galena (PbS) [Fm-3m, #225]; r²SCAN; Poisson's ratio (Hill average): 0.265; longitudinal speed of sound in a polycrystal: 3.683 km/s; transverse speed of sound in a polycrystal: 2.082 km/s; elastic Debye temperature: 230.7 K; vs experiment: Poisson's ratio 0.267 (isotropic-solid value), longitudinal speed of sound 3460 m/s (NaCl type), transverse speed of sound 1910 m/s, or 1.91 km/s (NaCl type), Debye temperature 229 K (rock salt, 300 K)
SnPbS2 [R-3m, #166]; GGA-PBE; lowest optical phonon at the zone centre (negative if imaginary): -39.57 cm⁻¹
B2 CoFe [Pm-3m]; GGA-PBEsol; energy of formation: 0.0 eV/atom
MoTiBa2S6 [P-3m1, #164]; GGA-PBEsol; net moment: 0.0 μB/atom
SbGaSe2Te [C2/m]; PBE+D3(BJ); density of states within about 0.2 eV of the Fermi level: 0.309 states/eV per atom
HfO2 [P4_2/nmc, #137]; GGA-PBEsol; energy relative to the Pca21 structure: 23.59 meV/atom
PbGeCS [P3m1, #156]; LDA; volume: 18 Å³/atom
Cd2SSe [R-3m, #166]; GGA-PBE; volume: 22 Å³/atom
Ni2CoFe2 [R-3m, #166]; MACE-MPA-0 (machine-learned potential); volume: 12 Å³/atom
alpha-LiBO2, -1.5% uniaxial strain along [001]; GGA-PBEsol; lowest optical phonon at the zone centre (negative if imaginary): 102.3 cm⁻¹; mean electronic relative permittivity: 2.680; long-wavelength refractive index (mean over directions): 1.637
VMoS4 [P-6m2, #187]; PBE+D3(BJ); net moment: 0.1 μB/atom
AlSc7N8 [C2/m, #12]; GGA-PBE; energy of formation: -1.8 eV/atom
PbLiBr3 [Pm-3m, #221]; r²SCAN; mean electron mass: 0.22 m_e
tetragonal WSi2 [I4/mmm], -1.5% biaxial strain in the (100) plane; AM05; volume: 13 Å³/atom; vs experiment: unstrained WSi2 (I4/mmm): volume 13.48 Å³/atom (diffraction)
WTiO4 [I-4m2, #119]; GGA-PBEsol; density of states within about 0.2 eV of the Fermi level: 0.309 states/eV per atom
ZnNa2 [I4/mcm, #140]; LDA (remark: doubtful: it relaxed to a cell whose proportions differ from the given one's by over 8%); lowest optical phonon at the zone centre (negative if imaginary): 80.59 cm⁻¹
Cr4Mo4CN7 [P3m1, #156], +2.4% biaxial strain in the (0001) plane; LDA (remark: doubtful); density of states within about 0.4 eV of the Fermi level: 0.625 states/eV per atom
3R-MoS2 [R3m], -0.75% biaxial strain in the (0001) plane; LDA; theoretical band gap: 0.7 eV
Al9Mn2Ca [P6/mmm, #191]; GGA-PBE; net moment: 0.0 μB/atom
TiCd2GeO6 [R3, #146], -2% biaxial strain in the (0001) plane; GGA-PBE; strain normal to the (0001) plane: 1.855 %
Li13Sn5 [P-3m1], +1.6% uniaxial strain along [1-100], other dimensions held; PET-OMAD-S (machine-learned potential); energy relative to the unstrained cell: 0.919 meV/atom; uniaxial stress, positive in tension: 1.045 GPa
CrTiCl6, 2D sheet; r²SCAN; largest spin moment on one atom: 3.096 μB
Li2SO3 [Cc, #9]; MACE-MPA-0 (machine-learned potential); shear modulus (Hill average): 32.11 GPa; Young's modulus (Hill average): 80.15 GPa; Poisson's ratio (Hill average): 0.248; longitudinal speed of sound in a polycrystal: 6.437 km/s; transverse speed of sound in a polycrystal: 3.726 km/s; elastic Debye temperature: 549.6 K
Mo4S3Se2Te3 [Pm], +3% biaxial strain in the (001) plane; LDA; theoretical smallest direct gap: 0.910 eV